First-principles data

Within WC, cubic HfOsIrAl [F-43m] is found to have a calculated energy gap of 0.3 eV.
trigonal ordered In$_{0.5}$Ga$_{0.5}$Se [P3m1] (under an applied pressure of 0.5 GPa) was studied in r²SCAN+D3(BJ), where its lowest Γ-point phonon frequency excluding acoustic modes (imaginary reported as negative) equals 20.10 cm^-1.
orthorhombic ZnPb$_{3}$S$_{2}$Se$_{2}$ [Pmm2] was studied in PET-OMAD-S (machine-learned potential), where its formation energy from the elements equals -0.5 eV/atom.
Experimentally, unstrained TiC (Fm-3m) has a volume of 10.13 Å³/atom (diffraction). B1 TiC ([110] axis strained uniaxially by +0.5%) was studied in MS-B86bl, where its cell volume per atom equals 10 Å3/atom.